Computed values

Crystal	Symmetry	experiment	Method	Remark	Result
magnesium dititanate	#15	MgTi2O5 (Cmcm): band gap = 3.6 eV (298 K); MgTi2O5 (alloy, Cmcm): band gap = 3.4 eV	HSE06	-	computed minimum direct band gap 4.49 eV; computed electronic band gap E_g with SOC included 4.35 eV
c-trizirconium tetranitride	#220	band gap = 1.6 eV (cubic Th3P4 type, direct; spectroscopy combined with theory, soft X-ray spectroscopy), band gap = 1.6 eV (cubic (c-Zr3N4))	GW (G0W0 from r2SCAN)	-	computed minimum direct band gap 1.47 eV; quasiparticle weight at the valence band maximum 0.77; Z_CBM 0.80; computed electronic band gap E_g with SOC included 1.45 eV; computed lowest direct bandgap including spin-orbit interaction 1.45 eV
Ca3GeO	#62	Ca3GeO (Imma): optical gap = 0.8 eV (from a Tauc plot for a direct gap, at room temperature, by diffuse reflectance, on a pressed powder)	GW (G0W0 from r2SCAN)	-	computed minimum direct band gap 0.97 eV; quasiparticle weight at the valence band maximum 0.72; Z_CBM 0.72; computed electronic band gap E_g with SOC included 0.93 eV; computed lowest direct bandgap including spin-orbit interaction 0.93 eV
RbY(SeO4)2	P-3m1	-	HSE06	-	computed minimum direct band gap 6.15 eV; computed electronic band gap E_g with SOC included 6.08 eV
C15H11IO4	P-1	-	r2SCAN+rVV10	-	computed minimum direct band gap 2.95 eV; computed electronic band gap E_g with SOC included 2.83 eV
SrB2Br8	C2/c	-	HSE06	-	computed minimum direct band gap 5.62 eV; computed electronic band gap E_g with SOC included 5.46 eV
anhydrite (anhydrous calcium sulfate)	#63	-	HSE06	-	computed minimum direct band gap 8.60 eV; computed electronic band gap E_g with SOC included 8.09 eV
AmCaFe2O6	#4	-	HSE06	-	computed minimum direct band gap 2.25 eV
CaCl6DyK	#163	-	r2SCAN+rVV10	4f levels left out	computed minimum direct band gap 5.93 eV
CdGaPS	#160	-	HSE06	-	computed minimum direct band gap 2.13 eV; computed electronic band gap E_g with SOC included 2.11 eV
Na2ScSe4Tb	#10	-	HSE06	4f levels left out	computed minimum direct band gap 2.37 eV
copper trifluoride	#12	-	HSE06	-	computed minimum direct band gap 3.82 eV
Li5PSe4F2	Amm2	-	HSE06	-	computed minimum direct band gap 2.43 eV; computed electronic band gap E_g with SOC included 2.20 eV
alpha-NaFeO2-type SrHfN2	R-3m	-	GW (G0W0 from r2SCAN)	-	computed minimum direct band gap 1.79 eV; quasiparticle weight at the valence band maximum 0.75; Z_CBM 0.80; computed electronic band gap E_g with SOC included 1.14 eV; computed lowest direct bandgap including spin-orbit interaction 1.73 eV
CuNa5O4	#129	-	HSE06	-	computed minimum direct band gap 2.08 eV; computed electronic band gap E_g with SOC included 2.08 eV
Br8NbRbTl2	#10	-	HSE06	-	computed minimum direct band gap 1.18 eV; computed electronic band gap E_g with SOC included 1.10 eV; computed lowest direct bandgap including spin-orbit interaction 1.17 eV
Cs2AmCl8	C2/m	-	HSE06	-	computed minimum direct band gap 2.14 eV
Li3Pa3Se8	#166	-	HSE06	-	computed minimum direct band gap 0.33 eV
In3Nd2PmTe6	#12	-	HSE06	4f levels left out	computed minimum direct band gap 1.13 eV
CeOSe	P4/nmm	-	HSE06	-	computed minimum direct band gap 0.57 eV; computed electronic band gap E_g with SOC included 0.33 eV; computed lowest direct bandgap including spin-orbit interaction 0.36 eV
Sr4RuNbO8	Cmmm	-	HSE06	-	computed minimum direct band gap 1.63 eV
O6SrTe2Tl2	#12	-	HSE06	-	computed minimum direct band gap 2.90 eV; computed electronic band gap E_g with SOC included 2.33 eV; computed lowest direct bandgap including spin-orbit interaction 2.81 eV
C34H22S4	#12	-	HSE06	-	computed minimum direct band gap 1.25 eV; computed electronic band gap E_g with SOC included 1.25 eV
CaFeNbO7Zr	#9	-	HSE06	-	computed minimum direct band gap 3.74 eV
RbInI3	P-1	-	r2SCAN+rVV10	-	computed minimum direct band gap 2.48 eV; computed electronic band gap E_g with SOC included 2.36 eV
AgBiOS	#54	AgBiOS (tetragonal ZrSiCuAs type, P4/nmm): band gap = 1.5 eV (powder, diffuse reflectance UV-Vis)	HSE06	-	computed minimum direct band gap 2.41 eV; computed electronic band gap E_g with SOC included 1.71 eV; computed lowest direct bandgap including spin-orbit interaction 2.17 eV
Cl6Fr2Nb	#225	-	r2SCAN+rVV10	-	computed minimum direct band gap 0.52 eV; computed electronic band gap E_g with SOC included 0.47 eV
Na2PdRh2Se6	#12	-	HSE06	-	computed minimum direct band gap 1.33 eV; computed electronic band gap E_g with SOC included 1.06 eV
NpO6RbW	#74	-	HSE06	-	computed minimum direct band gap 2.19 eV
AgAs2CuO6	#15	-	HSE06	-	computed minimum direct band gap 1.37 eV; computed electronic band gap E_g with SOC included 1.35 eV
Rb2TlTaSe4	I-42m	-	HSE06	-	computed minimum direct band gap 3.08 eV; computed electronic band gap E_g with SOC included 2.89 eV; computed lowest direct bandgap including spin-orbit interaction 3.00 eV
C5H5ClN2	#14	-	HSE06	-	computed minimum direct band gap 3.97 eV; computed electronic band gap E_g with SOC included 3.95 eV